Simulation summary

Calculations on monoclinic disilver carbonate with HSE06 yield a volume of 13.7 Å³/atom. In experiments on it, the volume is 12.57 Å³/atom (diffraction).

With r²SCAN, we obtain for Hg2 Mg2 Se1 Te3 (P-4m2) a calculated smallest direct gap of 0.885 eV.

With r²SCAN, we obtain for WTiMo2C4 (Pmm2) a formation energy of -0.20 eV/atom.

Calculations on LaLi5F8 (I-4m2) with r²SCAN yield a lowest optical phonon at the zone centre (negative if imaginary) of -46.31 cm⁻¹.

With BEEF-vdW, we obtain for Sb2 Sn1 Te4 (R-3m) a lowest optical phonon at the zone centre (negative if imaginary) of 29.73 cm⁻¹.

With optB88-vdW, we obtain for tantalum diantimonide (I4/mmm) (remark: doubtful: it relaxed to a cell whose proportions differ from the given one's by over 8%) a volume of 23.7 Å³/atom.

With AM05, we obtain for As2 Ga1 Y1 (P-4m2) a formation energy of -0.51 eV/atom.

Calculations on 1T-HfSe2 (P-3m1) (+3% shear strain between [1-100] and [0001]) with LDA (remark: without LO-TO splitting) yield a highest zone-center phonon frequency of 221 cm-1.